{"compound": "spinel nickel cobalt sulfide", "system": "+3% strain applied along the [001] axis", "experiment": "unstrained NiCo2S4 (spinel, Fd-3m): band gap 0 eV (metallic, no gap)", "method": "GGA-PBEsol", "calculated band gap E_g [eV]": 0.00}
{"compound": "orthorhombic Al2YN3", "space_group": "Immm", "method": "LDA", "calculated band gap E_g [eV]": 1.25}
{"compound": "rhombohedral cadmium bromide (CdBr2)", "space_group": "R-3m", "system": "lattice parameters set to CdCl2 values", "experiment": "unstrained CdBr2 (R-3m): band gap 4.5 eV", "method": "HSE06@PBE", "calculated band gap E_g [eV]": 3.78}
{"compound": "tetragonal Ti2BiLaO6", "space_group": "P4/mmm", "system": "external pressure of 8 GPa", "method": "LAK", "calculated band gap E_g [eV]": 0.00}
{"compound": "rhombohedral AlGaO3", "space_group": "R-3", "system": "+1.2% strain applied along the [0001] axis", "experiment": "AlGaO3 (alloy, R-3c): band gap 6.45 eV (film, XPS energy-loss onset)", "method": "HSE06@PBE", "calculated band gap E_g [eV]": 5.41}
{"compound": "trigonal Al2BAs3", "space_group": "P3m1", "method": "HSE06@PBE", "calculated band gap E_g [eV]": 1.11}
{"compound": "PbGeAs2", "system": "two-dimensional crystal", "method": "GGA-PBEsol", "remark": "doubtful: the gap is so narrow that the bands may be crossed or inverted", "calculated band gap E_g [eV]": 0.02}
{"compound": "trigonal ScGa2BN4", "space_group": "P3m1", "method": "rev-vdW-DF2", "calculated band gap E_g [eV]": 1.92}
{"compound": "SnGeSi2O8", "space_group": "P1", "system": "-0.8% uniaxial strain along [001]", "method": "HSE06@PBE", "calculated band gap E_g [eV]": 4.84}
{"compound": "Ag2Al3", "space_group": "P-3m1", "method": "r²SCAN+D4", "calculated band gap E_g [eV]": 0.00}
{"compound": "trigonal GeSi11", "space_group": "P3m1", "method": "SCAN", "calculated band gap E_g [eV]": 0.61}
{"compound": "tetragonal mercurous fluoride (HgF)", "space_group": "I4/mmm", "method": "HSE06@PBE", "calculated band gap E_g [eV]": 1.62}
{"compound": "triclinic Al9NbW2", "space_group": "P-1", "method": "GGA-PBEsol", "calculated band gap E_g [eV]": 0.00}
{"compound": "BiSbS3", "system": "two-dimensional crystal", "method": "HSE06@PBE", "calculated band gap E_g [eV]": 2.06}
{"compound": "GeBi4Te7", "space_group": "P-3m1", "experiment": "band gap 0.22 eV (0 K)", "method": "PBE0", "calculated band gap E_g [eV]": 1.29}
{"compound": "Fe5Pt3Ni2", "space_group": "P4/mmm", "method": "rSCAN", "calculated band gap E_g [eV]": 0.00}